Calculated properties

Task: estimate the r2SCAN result for Yb2CN2O2 in P-3m1.
Answer: cell length a 3.644 angstrom and length of lattice vector c 8.155 angstrom
Measurements on it find a = 3.641 Å (powder X-ray diffraction).

Q: What does r2SCAN give for Nb5MoSn2 in P-4m2?
A: The cell length a is 5.257 angstrom and the length of lattice vector c is 5.280 angstrom.

Q: What does r2SCAN give for Cd2Sn2As3Sb in C2?
A: The cell length a is 13.71 angstrom, the lattice parameter b is 6.237 angstrom and the length of lattice vector c is 6.269 angstrom.

Task: estimate the PBEsol result for a (11-20) thin film of KZrTe2 (≈8-Å-thick layer, indices in the ordered crystal's lattice basis).
Answer: cell length a 7.023 angstrom, lattice parameter b 8.790 angstrom, average nearest-neighbor distance 2.957 angstrom and height difference Δz between the highest and lowest atoms 6.890 angstrom

Q: What does r2SCAN+D3(BJ) give for Br substituting for S in Cu2STe in P4mm (12.5% Br)?
A: The cell length a is 3.732 angstrom, the length of lattice vector c is 5.608 angstrom, the avg. dopant–NN distance (4 neighbors) is 2.524 angstrom and the change in cell volume per atom is 2.304 %.

Task: estimate the r2SCAN result for a nickel-for-gold substitution (Ni_Au) (next to 5 Au, 4 Sc and 1 V) in ScVAu4 in P4/mmm (1 in every 16 substituted).
Answer: cell length a 3.458 angstrom, length of lattice vector c 8.598 angstrom, avg. dopant–NN distance (10 neighbors) 2.784 angstrom and change in cell volume per atom -1.792 %

Task: estimate the r2SCAN result for TiNi3Zn2 in P4/mmm.
Answer: cell length a 2.759 angstrom, length of lattice vector c 9.572 angstrom, volumetric mass density 8.083 g cm⁻³, average nearest-neighbor distance 2.504 angstrom and minimum nearest-neighbour distance 2.483 angstrom

Q: What does r2SCAN give for an iron-for-gallium substitution (Fe_Ga) (site 7 of 7) in Ga7P3As3Sb in Imm2 (1 in every 14 substituted)?
A: The cell length a is 3.994 angstrom, the lattice parameter b is 3.982 angstrom, the length of lattice vector c is 39.43 angstrom, the avg. dopant–NN distance (4 neighbors) is 2.395 angstrom and the change in cell volume per atom is -0.139 %.

Q: What does r2SCAN give for a bismuth-for-molybdenum substitution (Bi_Mo) in Mg2Mo3O8 in P63mc (1 in every 6 substituted)?
A: The cell length a is 6.035 angstrom, the length of lattice vector c is 10.14 angstrom and the avg. dopant–NN distance (6 neighbors) is 2.259 angstrom.

Q: What does r2SCAN give for an indium-for-tungsten substitution (In_W) in tungsten monoboride in C2/c (1 in every 14 substituted)?
A: The cell length a is 3.199 angstrom, the lattice parameter b is 8.505 angstrom, the length of lattice vector c is 3.090 angstrom, the avg. dopant–NN distance (7 neighbors) is 2.462 angstrom and the change in cell volume per atom is 1.619 %.

Task: estimate the PBEsol result for a (110) thin film of Zr3RhN (≈9-Å-thick layer, indices in the ordered crystal's lattice basis).
Answer: cell length a 5.943 angstrom, lattice parameter b 8.828 angstrom, average nearest-neighbor distance 2.275 angstrom and height difference Δz between the highest and lowest atoms 8.263 angstrom

Task: estimate the r2SCAN result for a cadmium-for-gallium substitution (Cd_Ga) (next to 6 Ga and 6 Ti) in Ti3TaGa2N2 in P3m1 (1 in every 8 substituted).
Answer: cell length a 3.011 angstrom, length of lattice vector c 13.53 angstrom, avg. dopant–NN distance (12 neighbors) 2.927 angstrom and change in cell volume per atom 1.415 %

Task: estimate the r2SCAN result for La2InGa4Al3 in P-4m2.
Answer: cell length a 4.522 angstrom and length of lattice vector c 10.49 angstrom

Task: estimate the r2SCAN result for Ti3Pt3Ge2Si in Imm2.
Answer: cell length a 4.184 angstrom, lattice parameter b 12.56 angstrom and length of lattice vector c 5.922 angstrom

Task: estimate the r2SCAN result for a boron-for-oxygen substitution (B_O) in Zr6NO in P-31c (1 in every 4 substituted).
Answer: cell length a 5.686 angstrom, length of lattice vector c 10.53 angstrom, avg. dopant–NN distance (6 neighbors) 2.360 angstrom and change in cell volume per atom 1.555 %

Q: What does PBEsol give for Br substituting for Cl in Cs2TiF4Cl2 in C2/m (1 in 8) (remark: doubtful: the cells may differ in a second way, such as a distortion that only some of them made, so their differences needn't come from the stated change)?
A: The cell length a is 11.27 angstrom, the lattice parameter b is 6.829 angstrom, the length of lattice vector c is 7.357 angstrom and the change in cell volume per atom is 7.604 %.

Q: What does r2SCAN give for CaNi2P4 in Fddd?
A: The cell length a is 5.133 angstrom, the lattice parameter b is 9.253 angstrom, the length of lattice vector c is 19.02 angstrom, the volumetric mass density is 4.138 g cm⁻³, the average nearest-neighbor distance is 2.312 angstrom and the minimum nearest-neighbour distance is 2.188 angstrom.

Task: estimate the r2SCAN result for La2Pd3AgGe4 in P-4m2.
Answer: cell length a 4.396 angstrom and length of lattice vector c 10.27 angstrom

Task: estimate the r2SCAN+D3(BJ) result for Hf3TiSe8 in R-3m.
Answer: cell length a 7.404 angstrom and length of lattice vector c 18.94 angstrom

Task: estimate the r2SCAN+D3(BJ) result for Cd substituting for Ga (site 3 of 3) in InGa3Se4 in P63mc (1 in 18).
Answer: cell length a 3.842 angstrom, length of lattice vector c 32.28 angstrom, avg. dopant–NN distance (4 neighbors) 2.607 angstrom and change in cell volume per atom 0.230 %

Q: What does HSE06 give for BaPdS2 in Cmcm?
A: The cell length a is 6.823 angstrom, the lattice parameter b is 10.63 angstrom, the length of lattice vector c is 5.699 angstrom, the volumetric mass density is 4.945 g cm⁻³, the average nearest-neighbor distance is 2.557 angstrom and the minimum nearest-neighbour distance is 2.358 angstrom.

Task: estimate the r2SCAN result for a platinum-for-palladium substitution (Pt_Pd) in ScPdNiSi3 in C2/m (1 in every 8 substituted).
Answer: cell length a 5.451 angstrom, lattice parameter b 5.449 angstrom, length of lattice vector c 12.38 angstrom, avg. dopant–NN distance (8 neighbors) 2.594 angstrom and change in cell volume per atom 0.021 %

Q: What does r2SCAN give for K substituting for Ba in Ba2OsInO6 in Fm-3m (1 in 6) (remark: not the ground state)?
A: The cell length a is 8.207 angstrom, the avg. dopant–NN distance (12 neighbors) is 2.933 angstrom and the change in cell volume per atom is -1.056 %.

Task: estimate the r2SCAN+D3(BJ) result for P substituting for Se (site 2 of 2) in Ti3S4Se2 in P3m1 (1 in 8).
Answer: cell length a 3.434 angstrom, length of lattice vector c 17.36 angstrom, avg. dopant–NN distance (3 neighbors) 2.452 angstrom and change in cell volume per atom -1.302 %

Task: estimate the r2SCAN result for HfCu2Al in P63/mmc.
Answer: cell length a 4.173 angstrom and length of lattice vector c 7.933 angstrom

Q: What does r2SCAN give for a platinum-for-iridium substitution (Pt_Ir) in Nb3Ir in Pm-3n (1 in every 8 substituted)?
A: The cell length a is 5.152 angstrom, the avg. dopant–NN distance (12 neighbors) is 2.898 angstrom and the change in cell volume per atom is 0.164 %.

Q: What does r2SCAN give for a palladium-for-zirconium substitution (Pd_Zr) (12-fold site) in Zr5Te4 in I4/m (1 in every 15 substituted)?
A: The cell length a is 10.84 angstrom, the length of lattice vector c is 3.845 angstrom, the avg. dopant–NN distance (12 neighbors) is 3.112 angstrom and the change in cell volume per atom is -1.276 %.

Task: estimate the r2SCAN result for Pt2NiGe4 in R-3m.
Answer: cell length a 3.920 angstrom, length of lattice vector c 26.18 angstrom, volumetric mass density 10.57 g cm⁻³, average nearest-neighbor distance 2.484 angstrom and minimum nearest-neighbour distance 2.476 angstrom

Q: What does PBEsol give for PdNi7 in R-3m?
A: The cell length a is 2.512 angstrom, the length of lattice vector c is 48.46 angstrom, the volumetric mass density is 9.727 g cm⁻³, the average nearest-neighbor distance is 2.447 angstrom and the minimum nearest-neighbour distance is 2.433 angstrom.

Q: What does r2SCAN give for MoPt4 in C2/m?
A: The cell length a is 8.821 angstrom, the lattice parameter b is 3.902 angstrom and the length of lattice vector c is 6.237 angstrom.

Q: What does r2SCAN give for an iron-for-germanium substitution (Fe_Ge) in ilmenite-type zinc metagermanate (1 in every 8 substituted)?
A: The cell length a is 4.972 angstrom, the length of lattice vector c is 13.83 angstrom, the avg. dopant–NN distance (6 neighbors) is 1.940 angstrom and the change in cell volume per atom is 0.094 %.

Task: estimate the r2SCAN result for a lithium-for-zinc substitution (Li_Zn) in YCuZn in P31m (1 in every 9 substituted).
Answer: cell length a 7.061 angstrom, length of lattice vector c 3.897 angstrom, avg. dopant–NN distance (12 neighbors) 2.989 angstrom and change in cell volume per atom 0.743 %